Experimentally, Ba2BiInS5 (Cmc21) has a band gap of 1.55 eV (UV-vis-NIR optical absorption). Within CAM-B3LYP, orthorhombic Ba$_{2}$BiInS$_{5}$ (space group No. 36) is found to have a calculated band gap E$_{g}$ of 5.35 eV.
When HgS (P3221) is measured, the band gap is 2.0 eV. monoclinic HgS (space group No. 5) was studied in DFT (LDA), where its calculated band gap E$_{g}$ equals 1.08 eV.
Within PBE0+SOC, rhombohedral ordered TlGaSe$_{1.5}$Te$_{0.5}$ (space group No. 160) is found to have a calculated band gap E$_{g}$ of 0.95 eV.
Within SG4, TaTiSi2 (space group Amm2) (on the lattice of ZrTiSi2) is found to have a calculated band gap E$_{g}$ of 0.00 eV.
Within DFT-PBEsol, Ta$_{3}$AlC$_{2}$ MAX phase is found to have a calculated band gap E$_{g}$ of 0.00 eV.
VRh (space group P4/mmm) was studied in DFT-HSE06, where its calculated band gap E$_{g}$ equals 0.00 eV.
monoclinic Cu$_{2}$InScO$_{4}$ (space group No. 12) was studied in DFT-HSE06, where its calculated band gap E$_{g}$ equals 2.57 eV.
In experiments on LiAlSe2 (Pna21), the band gap is 3.6 eV (powder, optical band gap). LiAlSe2 (space group I-42d, tetragonal) was studied in CAM-B3LYP+SOC, where its calculated band gap E$_{g}$ equals 6.70 eV.